| Compound | Space group | Case | measured | Theory | Volume [Å³/atom] |
|---|---|---|---|---|---|
| ordered In0.5Ga0.5P | P3m1, #156 | - | - | vdW-DF | 25.2 |
| ε-GaTe | P-6m2, #187 | - | GaTe (C2/m): volume = 29.94 Å³/atom (diffraction) | PBE+D4 | 29.7 |
| VSnS4 | P2/m | - | - | PBE+D3(BJ) | 19.5 |
| Mg2Cd6S3Se5 | Cm | - | - | MACE-MPA-0 (machine-learned potential) | 28.0 |
| Pt6Si5 | P21/m | -1% uniaxial strain along [010] | - | DFT-r2SCAN | 15.3 |
| MoReTe4 | P-6m2, #187 | 3 GPa | - | rVV10 | 25.1 |
| Gd2Ru3Ga9 | Cmcm, #63 | - | - | PBE+U | 17.2 |
| GeSi2O6 | C2, #5 | -2.4% strain applied along the [100] axis | - | DFT-PBE | 13.4 |
| SnPtTe4 | C2/m, #12 | - | - | optB88-vdW | 30.2 |
| ordered YSc0.5In0.5N2 | Cmme, #67 | - | - | DFT-r2SCAN | 13.4 |
| TiVGe4 | F222 | -0.8% uniaxial strain along [100] | - | PET-MAD-S 1.6 (machine-learned potential) | 15.0 |
| MgZn2S2Se | P3m1, #156 | - | - | SevenNet-0 (machine-learned potential) | 22.3 |
| Cu2ScAlO4 | P-6m2, #187 | -1.5% equibiaxial strain in (11-20) | - | DFT-PBEsol | 11.1 |
| Mo3ReS8 | Pmm2, #25 | - | - | r2SCAN+D3(BJ) | 17.8 |
| Pt2Co3Si10 | R-3m, #166 | - | - | DFT-PBE | 14.2 |
| L10 PdZn | P4/mmm | - | volume = 14.06 Å³/atom (diffraction) | rVV10 | 14.8 |
| ScNbMo2Fe2 | Imm2, #44 | -0.5% strain applied along the [010] axis | - | DFT-PBEsol | 14.8 |
| Ti4Pt3NiGe4 | R3m | -1.5% biaxial strain in the (0001) plane | - | PET-OMat-S (machine-learned potential) | 16.9 |
| SnGe2N4 | Imma, #74 | -2% equibiaxial strain in (001) | - | r2SCAN+rVV10 | 10.7 |
| FeO | Fm-3m | - | volume = 10.12 Å³/atom (298 K, diffraction) | DFT-PBEsol | 9.6 |
| ordered Zr0.25Ti0.75Si2 | C222, #21 | - | - | DFT (LDA) | 14.2 |
| MgS2 | P63/mmc | - | - | DFT-r2SCAN | 20.4 |
| YNbO4 | P-4m2, #115 | 10 GPa | YNbO4 (C2/c) at ambient pressure: volume = 12.22 Å³/atom (diffraction) | DFT-r2SCAN | 10.9 |
| ordered Zr0.5Ti0.5O2 | Cm, #8 | +1.2% equibiaxial strain in (010) | - | DFT-PBEsol | 13.4 |